DFT results

YScN2 (P4/mmm), -4.5% uniaxial strain along [100], other dimensions held by DFT (PBEsol) (remark: without LO-TO splitting) → ω_max(Γ) 531 cm⁻¹
BiSbAs2O8 (Pm) by rVV10 (remark: without LO-TO splitting) → ω_max(Γ) 835 cm⁻¹
MoS2, ultrathin sheet, +1.6% in-plane biaxial strain by AM05 (remark: without LO-TO splitting) → ω_max(Γ) 472 cm⁻¹
CuAu-ordered GaAlAs2 (P-4m2), -1% uniaxial strain along [001] by DFT-LDA (remark: without LO-TO splitting) → ω_max(Γ) 374 cm⁻¹
rutile MnF2 (P42/mnm) by MACE-MPA-0 (machine-learned potential) (remark: not the ground state; without LO-TO splitting) → ω_max(Γ) 364 cm⁻¹; vs expt.: highest zone-centre phonon = 476 cm⁻¹ (rutile, single crystal, 298 K, B2g, highest Raman-active mode; infrared modes not listed, Raman scattering)
VAlZn4O8 (P2/m) by MACE-MPA-0 (machine-learned potential) (remark: without LO-TO splitting) → ω_max(Γ) 697 cm⁻¹
Al6P5N (P31m), (0001) biaxial strain, ε = +1.2% by DFT (PBEsol) (remark: without LO-TO splitting) → ω_max(Γ) 595 cm⁻¹
InLiSe2 (P-4m2) by DFT-LDA (remark: without LO-TO splitting) → ω_max(Γ) 394 cm⁻¹
Ni7Pd (P2/m) by MACE-MPA-0 (machine-learned potential) (remark: without LO-TO splitting) → ω_max(Γ) 288 cm⁻¹
AlB3N3P (Pmm2) by MACE-MPA-0+D3(BJ) (machine-learned potential) (remark: without LO-TO splitting) → ω_max(Γ) 1113 cm⁻¹
BiLiTl2Cl6 (P4/mmm) by PET-OMat-S (machine-learned potential) (remark: without LO-TO splitting) → ω_max(Γ) 242 cm⁻¹
HgZnSSe (R3m), at 4 GPa by optB88-vdW (remark: without LO-TO splitting) → ω_max(Γ) 311 cm⁻¹
Si-XII, +1% axial strain in the [0001] direction by DFT (PBE) (remark: without LO-TO splitting) → ω_max(Γ) 468 cm⁻¹; vs expt.: unstrained Si (Fd-3m): highest zone-centre phonon = 520 cm⁻¹ (Raman scattering)
GaAs, (001) biaxial strain, ε = -1.5% by Tersoff (force field) (remark: without LO-TO splitting) → ω_max(Γ) 361 cm⁻¹; vs expt.: unstrained GaAs (F-43m): highest zone-centre phonon = 268.2 cm⁻¹ (far-infrared ellipsometry)
Al12NbTa2Ti (Pmmm) by PET-MAD-S 1.6 (machine-learned potential) (remark: without LO-TO splitting) → ω_max(Γ) 357 cm⁻¹
Zn4Te3Se (P-43m) by PET-OMat-S+D3(BJ) (machine-learned potential) (remark: without LO-TO splitting) → ω_max(Γ) 192 cm⁻¹
alpha-SnO, (001) biaxial strain, ε = -0.8% by PBE+D3(BJ) (remark: without LO-TO splitting) → ω_max(Γ) 466 cm⁻¹
HgMgSeTe (P3m1) by DFT (PBEsol) (remark: without LO-TO splitting) → ω_max(Γ) 281 cm⁻¹
TaSbO5 (P2/m) by MACE-MPA-0 (machine-learned potential) (remark: without LO-TO splitting) → ω_max(Γ) 841 cm⁻¹
Zn2SnSiO6 (R3) by MACE-MPA-0+D3(BJ) (machine-learned potential) (remark: without LO-TO splitting) → ω_max(Γ) 677 cm⁻¹
ZnSiO3 (C2/m) by MACE-MPA-0 (machine-learned potential) (remark: without LO-TO splitting) → ω_max(Γ) 868 cm⁻¹
Ga2In2SSe3 (P3m1), (0001) plane strained biaxially by +4.5%, remaining dimensions unchanged by PBE+D3(BJ) (remark: without LO-TO splitting) → ω_max(Γ) 258 cm⁻¹
SnSi5Ge6 (C2), (010) biaxial strain, ε = +2% by r2SCAN meta-GGA (remark: without LO-TO splitting) → ω_max(Γ) 397 cm⁻¹
tetrataenite (FeNi), shear strain of +1.8% between the [110] and [001] directions by DFT (PBEsol) (remark: without LO-TO splitting) → ω_max(Γ) 302 cm⁻¹
SnSi7 (P-43m) by r2SCAN meta-GGA (remark: without LO-TO splitting) → ω_max(Γ) 487 cm⁻¹
theta-Al2O3, -0.5% axial strain in the [010] direction by PET-OMAD-S (machine-learned potential) (remark: without LO-TO splitting) → ω_max(Γ) 813 cm⁻¹; vs expt.: unstrained Al2O3 (corundum, R-3c): highest zone-centre phonon = 751 cm⁻¹ (ceramic, Raman backscattering)
rock-salt LuSe by PET-OMat-S (machine-learned potential) (remark: without LO-TO splitting) → ω_max(Γ) 182 cm⁻¹
AuCuFe2Sb2 (P-4m2) by MACE-MPA-0 (machine-learned potential) (remark: without LO-TO splitting) → ω_max(Γ) 182 cm⁻¹
Al2Ga3N3Sb2 (R3m) by PET-OMat-S (machine-learned potential) (remark: without LO-TO splitting) → ω_max(Γ) 637 cm⁻¹
GaBAsP (R3m), +1.5% axial strain in the [1-100] direction by rev-vdW-DF2 (remark: without LO-TO splitting) → ω_max(Γ) 698 cm⁻¹
TaWCSi (R3m) by DFT (PBE) (remark: without LO-TO splitting) → ω_max(Γ) 695 cm⁻¹
TaLuO4 (P-4m2) by MACE-MPA-0 (machine-learned potential) (remark: without LO-TO splitting) → ω_max(Γ) 656 cm⁻¹